{"compound": "TeSe2", "space_group": "P4_12_12, no. 92", "method": "PET-OMat-S (machine-learned potential)", "V/N [Å3/atom]": 32}
{"compound": "NaInSnF6", "space_group": "P312, no. 149", "system": "ε_biax = +0.5% in the (0001) plane", "method": "r²SCAN", "remark": "without LO-TO splitting", "highest-frequency Γ mode without LO–TO splitting [1/cm]": 544}
{"compound": "Rb3BAs2", "space_group": "C2/c, no. 15", "system": "at 3 GPa", "method": "G0W0+BSE", "ground-state direct-exciton binding energy [eV]": 0.690}
{"compound": "Ti3C2N", "space_group": "P-3m1", "system": "+1.6% uniaxial strain along [1-100]", "method": "GFN1-xTB (tight binding)", "V/N [Å3/atom]": 10}
{"compound": "GaAl2BP4", "space_group": "Pm", "method": "DFT-LDA", "V/N [Å3/atom]": 18}
{"compound": "SnClBr3", "space_group": "Cc, no. 9", "system": "cell parameters taken from PtClBr3", "method": "rVV10", "calculated electronic band gap [eV]": 0.9}
{"compound": "YCo2SiAs", "space_group": "I4mm, no. 107", "method": "SevenNet-l3i5 (machine-learned potential)", "shear modulus (VRH average) [GPa]": 55.85, "Hill-averaged Young's modulus [GPa]": 147.1, "elastic stiffness constant C11 [GPa]": 214.9, "elastic stiffness constant C12 [GPa]": 82.24, "elastic stiffness constant C13 [GPa]": 105.0, "elastic stiffness constant C33 [GPa]": 191.7}
{"compound": "MgCd3OTe3", "space_group": "Pm, no. 6", "method": "LAK", "calculated electronic band gap [eV]": 0.0}
{"compound": "m-LaNbO4", "experiment": "refractive index 2.187 (fergusonite, single crystal, greatest principal value)", "method": "HSE06+BSE", "remark": "doubtful", "ground-state direct-exciton binding energy [eV]": 0.844, "lowest bright exciton energy [eV]": 4.840, "refractive index at λ = 589 nm from the Bethe–Salpeter equation": 2.227}
{"compound": "MoZn2Al", "space_group": "P4/mmm, no. 123", "system": "[100]–[001] shear strain: +1.5%", "method": "PET-OMAD-S (machine-learned potential)", "lowest optical phonon frequency at Γ (imaginary shown as negative) [1/cm]": 169.7}
{"compound": "ZrSn2S2Se4", "space_group": "P3m1, no. 156", "method": "DFT-LDA", "formation energy per atom [eV per atom]": -0.7}
{"compound": "ordered Sn0.25Ge0.75", "space_group": "P-4m2, no. 115", "method": "WC", "formation energy per atom [eV per atom]": 0.0}
{"compound": "Ba2SnSbO6", "space_group": "Fm-3m, no. 225", "method": "LDA (VWN)", "N(E) within ~0.2 eV of E_F [states/eV per atom]": 0.084}
{"compound": "CsKLiBi", "space_group": "R3m, no. 160", "method": "HSE", "calculated density [g/cm3]": 3.641, "⟨d_NN⟩ [angstrom]": 3.401, "unit cell dimension a [angstrom]": 5.355, "mean distance between the bismuth site and the 3 closest atoms [angstrom]": 3.092}
{"compound": "InTaO4", "space_group": "F-43m, no. 216", "experiment": "InTaO4 (P2/c): volume 11.98 Å³/atom (diffraction)", "method": "DFT-LDA", "V/N [Å3/atom]": 29}
{"compound": "Rb4TlF5", "space_group": "I4, no. 79", "method": "PET-MAD-S 1.6 (machine-learned potential)", "V/N [Å3/atom]": 22}